DFT results

a Pourbaix diagram (r2SCAN, with tabulated energies of ions and oxides) predicts that CoAl₂ intermetallic (Fd3̄m) (pH: 7) has an aqueous decomposition free energy ΔG_pbx at 1.23 V and pH 7 of 6.03 eV/atom, an atomic fraction lost to dissolution or gas evolution at pH 7 and 1.23 V (excluding O and H) of 0.00 % and a Pilling–Bedworth ratio for the O-containing solids formed at pH 7 and 1.23 V of 3.2.

r2SCAN gives BiGa₇Si₈O₂₈ (P1) a total magnetic moment per atom of 0.0 μ_B/atom.

r2SCAN predicts that SmPt₃B (samarium platinum boride) (P4mm) has an enthalpy of formation of -1.0 eV/atom.

HSE06, of the electrons alone, at long wavelengths gives Y₂SiO₅ (C2/c) a double refraction of 0.032 and a RI of 1.739. In the lab, Y2SiO5 (phase not stated) shows a refractive index of 1.8 (single crystal, at 420 nm).